DFT results

Ir4Cu3 in No. 146, at 20 GPa by optB88-vdW => DOS within ~0.2 eV of E_F 0.907 states/eV per atom
Ba2CuO2F in No. 166, +2% biaxial strain in the (0001) plane by RS-DDH => calculated band gap E_g 4.7 eV
ZrInAl2 in No. 119 by WC => formation energy per atom -0.4 eV per atom
GaIn4As3Sb2 in No. 160 by PET-OMat-S (machine-learned potential) => elastic constant C44 20.25 GPa, Poisson's ratio (Voigt–Reuss–Hill average) 0.278, Vickers hardness (empirical model) 3.461 GPa, polycrystalline P-wave velocity 3.738 km/s, aggregate shear-wave velocity V_S 2.074 km/s, elastic Debye temperature θ_D 218.8 K
brookite (titanium(IV) oxide) by PET-OMat-S+D3(BJ) (machine-learned potential) => volume per atom 11 Å³ per atom [experiment: volume 10.72 Å³/atom (diffraction)]
Ag2PAsO6 in No. 2 by DFT (PBEsol) => bulk modulus 86 GPa
WMoSi2C4 in No. 156 by DFT (PBEsol) => volume per atom 11 Å³ per atom
KZrPO5 in No. 15, on the lattice of AgZrPO5 by r2SCAN meta-GGA (remark: without LO-TO splitting) => highest phonon wavenumber at q = 0 (without LO–TO splitting) 1098 cm^-1